DFT results

compound	symmetry	case	method	V/N [Å³ per atom]	observed
HfW2TiO8	Cmm2	-	GGA-PBE	12	-
rocksalt cadmium telluride	Fm-3m	-	SevenNet-l3i5 (machine-learned potential)	29	CdTe (F-43m): volume 34.01 Å³/atom (diffraction)
ruthenium (Ru)	-	ε_biax = +2.25% in the (0001) plane	r²SCAN	14	unstrained Ru (P63/mmc): volume 13.55 Å³/atom (diffraction)
rutile (titanium dioxide)	-	ε_biax = +2.25% in the (001) plane	MACE-MPA-0 (machine-learned potential)	11	unstrained TiO2 (P42/mnm): volume 10.40 Å³/atom (diffraction)
Sr2YTaF12	C222	-	LDA	13	-
ZrPt	Pm-3m	-	r2SCAN+rVV10	18	volume 18.13 Å³/atom (diffraction)
berlinite (AlPO4)	P3121	-1.6% biaxial strain in the (11-20) plane	r²SCAN	13	unstrained AlPO4 (P3121): volume 12.89 Å³/atom (diffraction)
SnTi2O6	C2	-	GGA-PBE	20	-